Simulation summary

LaYPtRh [Amm2] by PET-MAD-S 1.6 (machine-learned potential) (remark: without LO-TO splitting) -> highest phonon wavenumber at q = 0 (without LO–TO splitting) 148 cm^-1
Zr4Ta3TiGe4 [I-42m] by HSE06 (remark: without LO-TO splitting) -> highest phonon wavenumber at q = 0 (without LO–TO splitting) 314 cm^-1
Na4H2O2BrCl [Pm], under uniaxial strain of -3% in the [010] direction by PBEsol (remark: without LO-TO splitting) -> highest phonon wavenumber at q = 0 (without LO–TO splitting) 3613 cm^-1
W2Se3Te [P-6m2] by PET-OMAD-S+D3(BJ) (machine-learned potential) (remark: without LO-TO splitting) -> highest phonon wavenumber at q = 0 (without LO–TO splitting) 306 cm^-1
rock-salt CdO, +2.4% equibiaxial strain in (001), other strain components zero by r2SCAN (remark: without LO-TO splitting) -> highest phonon wavenumber at q = 0 (without LO–TO splitting) 266 cm^-1 [observed: unstrained CdO (rocksalt, Fm-3m): highest zone-centre phonon = 262 cm⁻¹ (infrared measurements)]
TiMnCoSn [F-43m], ε_biax = -1.5% in the (001) plane by HSE06 (remark: without LO-TO splitting) -> highest phonon wavenumber at q = 0 (without LO–TO splitting) 304 cm^-1
Cu2Al7 [P-31m] by PET-OMat-S (machine-learned potential) (remark: without LO-TO splitting) -> highest phonon wavenumber at q = 0 (without LO–TO splitting) 346 cm^-1
ordered Cd0.75Hg0.25S [Amm2] by r2SCAN (remark: without LO-TO splitting) -> highest phonon wavenumber at q = 0 (without LO–TO splitting) 295 cm^-1
Mg2Cd3S3Se2 [R3m], +1.5% biaxial strain in the (0001) plane by PET-MAD-S 1.6+D3(BJ) (machine-learned potential) (remark: without LO-TO splitting) -> highest phonon wavenumber at q = 0 (without LO–TO splitting) 370 cm^-1
ZnInGaTe4 [I-4] by r²SCAN+D4 (remark: without LO-TO splitting) -> highest phonon wavenumber at q = 0 (without LO–TO splitting) 221 cm^-1
ZrS3 [P2_1/m], under uniaxial strain of -1% in the [100] direction by PET-OMat-S+D3(BJ) (machine-learned potential) (remark: without LO-TO splitting) -> highest phonon wavenumber at q = 0 (without LO–TO splitting) 520 cm^-1 [observed: unstrained ZrS3 (P21/m): highest zone-centre phonon = 530 cm⁻¹ (298 K, Ag mode, Raman)]
Na2TiSe3 [Imm2], on the lattice of Ag2TiSe3 by PBEsol (remark: without LO-TO splitting) -> highest phonon wavenumber at q = 0 (without LO–TO splitting) 396 cm^-1
GaAl2As3 [I-4m2] by r2SCAN (remark: without LO-TO splitting) -> highest phonon wavenumber at q = 0 (without LO–TO splitting) 394 cm^-1
LiMgIrSn [F-43m] by PBEsol (remark: without LO-TO splitting) -> highest phonon wavenumber at q = 0 (without LO–TO splitting) 364 cm^-1
WRu2Ir [Ama2] by PBEsol (remark: without LO-TO splitting) -> highest phonon wavenumber at q = 0 (without LO–TO splitting) 247 cm^-1
IrRhPt4Al6 [I4/mmm] by PBEsol (remark: without LO-TO splitting) -> highest phonon wavenumber at q = 0 (without LO–TO splitting) 366 cm^-1
RbBe2BO3F2 [R32] by PBEsol (remark: without LO-TO splitting) -> highest phonon wavenumber at q = 0 (without LO–TO splitting) 1291 cm^-1
ordered Cd0.25Hg0.75S0.25Se0.25Te0.5 [Cm] by PBEsol (remark: without LO-TO splitting) -> highest phonon wavenumber at q = 0 (without LO–TO splitting) 248 cm^-1
Bi4As2Se3 [P-3m1], under uniaxial strain of -3% in the [1-100] direction by SevenNet-l3i5+D3(BJ) (machine-learned potential) (remark: without LO-TO splitting) -> highest phonon wavenumber at q = 0 (without LO–TO splitting) 187 cm^-1
ZnO [F-43m], -1.2% uniaxial strain along [001] by PBEsol0 (remark: without LO-TO splitting) -> highest phonon wavenumber at q = 0 (without LO–TO splitting) 412 cm^-1 [observed: ZnO (P63mc): highest zone-centre phonon = 552 cm⁻¹ (the silent B1 mode, at 10 K, by inelastic neutron scattering, on a single crystal)]
ordered In0.5Ga0.5P0.5Sb0.5 [Pmn2_1] by PBEsol (remark: without LO-TO splitting) -> highest phonon wavenumber at q = 0 (without LO–TO splitting) 338 cm^-1
Ag8Al [I4/mmm] by EAM (force field) (remark: without LO-TO splitting) -> highest phonon wavenumber at q = 0 (without LO–TO splitting) 215 cm^-1
Pb2Sb2O7 [Imma] by PBEsol (remark: without LO-TO splitting) -> highest phonon wavenumber at q = 0 (without LO–TO splitting) 729 cm^-1
HfTi4VN6 [P3m1] by PBEsol (remark: without LO-TO splitting) -> highest phonon wavenumber at q = 0 (without LO–TO splitting) 600 cm^-1